First-principles data

When Heusler ZrAu<sub>2</sub>In (No. 225) is calculated with WC, the V/N is 19.0 Å^3/atom. In the lab, it shows a volume of 19.05 Å³/atom (diffraction).
When MoV<sub>2</sub> (No. 227) is calculated with mBEEF, the V/N is 14.1 Å^3/atom.